Computed values

Compound & Space group & Case & Method & Remark & Result & experiment \\
\hline
GeCSi4 & C2221 & - & PET-OMAD-S (machine-learned potential) & - & volume 16.3 A^3/atom & - \\
orthorhombic InAgS2 & Ama2 & - & DFT (PBE) & - & calculated Eg 0.00 eV & InAgS2 (I-42d): band gap = 1.87 eV (300 K) \\
SnS & Pnma & (010) surface, 4.0 Å film & DFT (PBE) & - & IP 5.06 eV & SnS (Pnma): ionisation energy = 4.71 eV (single crystal, 300 K, XPS) \\
tetragonal Al2Fe6C & P4/mmm & point defect Mn_{Fe} (14-fold site), 1 out of 24 & DFT (PBEsol) & - & length of lattice vector a 3.757 Å; c-axis length 6.871 Å; mean dopant–neighbour distance over the 2 closest atoms 1.886 Å; relative change in volume per atom 0.262 % & - \\
L12 FePd3 & - & - & DFT (r2SCAN) & - & density of states N(E) averaged over approximately EF ± 0.4 eV 0.761 states/eV per atom; spin polarization near EF -44.04 %; highest spin magnetic moment among all atomic sites 3.512 μ_B & ordered moment = 2.73 μB (ordered AuCu3 type, for Fe) \\
tetragonal SnSiO4(1 1 0) slab & I41/amd & 7.0 Å thick film & DFT (PBEsol) & doubtful: it includes the strain energy of another functional's geometry & surface energy σ 1.18 J/m2 & - \\
tetragonal Pb2SSe(1 1 0) slab & P4/mmm & 6.0 Å thick film & DFT (LDA) & - & electron affinity χ 3.36 eV & - \\
monoclinic AlIn2PAs2(0 1 0) slab & Cm & 6.3 Å thick film & DFT (PBE) & - & IP 5.20 eV & - \\
orthorhombic Zr2BaCaO6 & Amm2 & - & SevenNet-0 (machine-learned potential) & - & E_f -3.22 eV atom⁻¹ & - \\
trigonal Zn2SeTe(11-20) slab & P3m1 & 6.3 Å thick film & PBEsol+D3(BJ) & - & electron affinity χ 3.58 eV & - \\
monoclinic HfTeS2 & P21/m & atomically thin sheet, 2 monolayers & PBE+D3(BJ) & doubtful: differences from other cells or methods may come from unequal k-meshes, smearings or other settings & energy of cleavage 0.54 J/m2 & - \\
hexagonal SiO2 & P6322 & - & DFT (PBE) & - & hole effective mass mh* harmonically averaged over directions 1.719 m_e & - \\
monoclinic In3Al3P4As2 & Cm & - & DFT (PBEsol) & - & me* 0.15 m_e & - \\
monoclinic AlGa3N2P2 & Cm & neutral point defect V_{Ga} (next to 2 N), supercell size: 32 atoms & DFT (PBEsol) & doubtful: the moment doesn't fit the electron count, so bands are partly filled on this k-mesh & calculated maximum bandgap in the neighbourhood of the Fermi energy 0.546 eV; calculated electronic gap between occupied and empty levels 0.000 eV & - \\
trigonal In2AsSb(11-20) slab & P3m1 & 4.4 Å thick film & MS2 & - & calculated Eg 1.61 eV & InAs0.50Sb0.50 (alloy, zinc blende, F-43m): band gap = 0.11 eV (film, 5 K, magneto-infrared transmission) \\
N-phase NbNaO3(11-20) slab & - & 10.8 Å thick film & DFT (LDA) & - & electron affinity χ 4.26 eV & - \\
wurtzite CdTe & P63mc & (11-20) surface, 7.0 Å film & DFT (PBE) & - & avg. NN distance rNN 2.812 Å; distance between the top and bottom atomic planes of the slab 5.030 Å; minimum distance between any two atoms 2.789 Å & - \\
orthorhombic NiCoB2(0 1 0) slab & Amm2 & 8.8 Å thick film & WC & - & electron work function 5.03 eV & - \\
monoclinic WNbGe2Si2(1 0 0) slab & C2/m & 16.3 Å thick film & DFT (PBEsol) & - & electron work function 4.26 eV & - \\
tetragonal Au2SrO4 & I41/a & neutral point defect V_{Sr}, 28-atom supercell, referenced to the pure elements & PBE+D3(BJ) & doubtful: it includes the strain energy of another functional's geometry & formation energy 10.81 eV & - \\
tetragonal Ta4N5(0 0 1) slab & I4/m & 6.4 Å thick film & DFT (PBE) & doubtful: it includes the strain energy of another functional's geometry & surface energy σ 1.45 J/m2 & - \\
M'-type TaYO4(0 1 0) slab & - & 16.3 Å thick film & HSE06@PBE & - & IP 8.84 eV & - \\
hcp Ni(0001) slab & P63/mmc & 16.1 Å thick film & DFT (PBEsol) & - & surface energy σ 2.24 J/m2 & Ni (Fm-3m): mean surface energy = 2.385 J/m² (high temperature, printed temperature unit doubtful) \\
Fe2P-type Pt2Ge(10-10) slab & P-62m & 17.6 Å thick film & DFT (PBE) & - & density of states N(E) averaged over approximately EF ± 0.2 eV 0.268 states/eV per atom & - \\
hexagonal AlCrNbC(11-20) slab & P-6m2 & 7.4 Å thick film & DFT (PBEsol) & doubtful & surface energy σ 2.73 J/m2 & - \\
InScAl2O6 & P21/c & (010) surface, 7.7 Å film & MACE-MPA-0 (machine-learned potential) & - & surface energy σ 1.01 J/m2 & - \\
trigonal Hg2MgN2 & P-3m1 & neutral point defect V_{Hg}, 35-atom supercell, referenced to the pure elements & DFT (LDA) & doubtful: it includes the strain energy of another functional's geometry & formation energy 1.83 eV & - \\
tetragonal GeO2(0 0 1) slab & - & 7.2 Å thick film & HSE06@PBE & - & electron affinity χ 6.01 eV & - \\
trigonal AlGaNP(11-20) slab & P3m1 & 7.0 Å thick film & DFT (r2SCAN) & doubtful: it includes the strain energy of another functional's geometry & surface energy σ 0.51 J/m2 & - \\
orthorhombic NiSi(1 1 0) slab & Pmmn & 6.6 Å thick film & DFT (r2SCAN) & doubtful: it includes the strain energy of another functional's geometry & surface energy σ 1.05 J/m2 & - \\
berndtite (SnS2) & P-3m1 & atomically thin sheet, 4 monolayers & GLLB-SC & doubtful: differences from other cells or methods may come from unequal k-meshes, smearings or other settings & hole effective mass mh* harmonically averaged over directions 2.116 m_e & - \\
tetragonal LaOCl(1 0 0) slab & P4/nmm & 10.3 Å thick film & HSE06@PBE & - & electron affinity χ 0.62 eV & - \\